First-principles data

DFT (PBE) run on Mn2PdNiSb2 (P-62m) finished: net magnetic moment μ = 1.18 μB per atom
DFT (PBEsol) run on Hf₂Nb₂CrN₅ (I4/mmm), (001) biaxial strain, ε∥ = +2.4%, ε⊥ = 0 finished: net magnetic moment μ = 0.21 μB per atom
r2SCAN meta-GGA run on MgCo₃Cr₈O₁₆ (P4̄m2) finished: net magnetic moment μ = 0.54 μB per atom
DFT (PBE) run on FePd (R3̄m) finished: net magnetic moment μ = 1.61 μB per atom; vs experiment: Fe0.5Pd0.5 (alloy, Fm-3m): saturation moment per atom = 1.604 μB
DFT-LDA run on Ni2In-type FeNiGe, biaxially strained by +1.6% in the (112̄0) plane finished: net magnetic moment μ = 0.52 μB per atom
WC run on CsMnF₃ (Pm3̄m), at the lattice parameters of RbMnF₃ finished: net magnetic moment μ = 0.00 μB per atom
DFT (PBE) run on Mo₃Ni₅B₂ (P4/mbm) finished: net magnetic moment μ = 0.00 μB per atom
PBE+D3(BJ) run on WVS₄ (P6̄m2) finished: net magnetic moment μ = 0.12 μB per atom
rev-vdW-DF2 run on MnBN₂ (P3̄m1), at a pressure of 8 GPa finished: net magnetic moment μ = 0.08 μB per atom
revPBE run on Fe₂TiO₅ (Cmc2₁), uniaxially strained by -3% along [100] finished: net magnetic moment μ = 0.00 μB per atom
LAK run on Ni₃Fe₅ (Cmm2), at a pressure of 12 GPa finished: net magnetic moment μ = 1.93 μB per atom; vs experiment: Fe0.625Ni0.375 (alloy) at ambient pressure: saturation moment per atom = 1.914 μB (2 K, mean moment, mainly fcc)
PBE+U run on Eu₃Mg₃Sb₄ (I4̄3d) finished: net magnetic moment μ = 0.00 μB per atom
DFT (PBEsol) run on WCo2Si (Fm-3m) finished: net magnetic moment μ = 0.22 μB per atom
DFT (PBEsol) run on PdNiAg2 (Pmmm), spins ferromagnetic finished: net magnetic moment μ = 0.11 μB per atom
PW91 run on Fe₂ScIn₃S₈ (R3̄m), biaxially strained by -0.75% in the (0001) plane finished: net magnetic moment μ = 0.57 μB per atom
DFT (PBE) run on α-FeSO4 (Cmcm), spins alternating (001) planes finished: net magnetic moment μ = 0.00 μB per atom
SCAN run on MnBiS₂Cl (C2/m), biaxially strained by +3% in the (001) plane finished: net magnetic moment μ = 1.00 μB per atom
PBE+U run on Y₂Fe₂O₅ (Pbam) finished: net magnetic moment μ = 0.00 μB per atom
DFT-LDA run on CeTe₃, two-dimensional crystal, +1% in-plane biaxial strain (remark: doubtful) finished: net magnetic moment μ = 0.17 μB per atom
DFT (PBE) run on VSSe, two-dimensional crystal finished: net magnetic moment μ = 0.19 μB per atom
r2SCAN meta-GGA run on Co₂NiIn (I4/mmm), biaxially strained by +1.2% in the (001) plane finished: net magnetic moment μ = 0.97 μB per atom
DFT (PBE) run on CuCr4VS8 (F-43m), -1.5% biaxial strain in the (001) plane (remark: not the ground state) finished: net magnetic moment μ = 0.71 μB per atom
DFT (PBE) run on FeCo₂NiB₂ (Cm) (remark: doubtful) finished: net magnetic moment μ = 0.75 μB per atom
DFT (PBE) run on WMn (Pm3̄m) (remark: not the ground state; doubtful) finished: net magnetic moment μ = 0.27 μB per atom
r2SCAN meta-GGA run on AgMnNbO4 (P4122) finished: net magnetic moment μ = 0.00 μB per atom
DFT (PBEsol) run on MgMnCo₂Ag₂ (P2₁/m), -2.25% uniaxial deformation along [001], cell otherwise fixed finished: net magnetic moment μ = 0.78 μB per atom
DFT (PBEsol) run on Co₂Ag (I4/mmm) finished: net magnetic moment μ = 1.08 μB per atom
r2SCAN meta-GGA run on full-Heusler Fe₂CoGa (Fm3̄m) finished: net magnetic moment μ = 1.80 μB per atom; vs experiment: saturation moment per atom = 1.27 μB (L2_1)
r2SCAN meta-GGA run on CeAu₄Si₂ (Cmmm) finished: net magnetic moment μ = 0.14 μB per atom
r2SCAN meta-GGA run on tetrataenite (NiFe), biaxially strained by -1.5% in the (100) plane finished: net magnetic moment μ = 1.72 μB per atom; vs experiment: unstrained Fe0.5Ni0.5 (alloy, Fm-3m): saturation moment per atom = 1.65 μB (magnetisation)
DFT (PBEsol) run on CrFeNi₂P₂ (P6̄2m), biaxially strained by +3% in the (0001) plane finished: net magnetic moment μ = 0.67 μB per atom
PBE+U run on IrMn₃F₁₂ (Im3̄m) finished: net magnetic moment μ = 0.75 μB per atom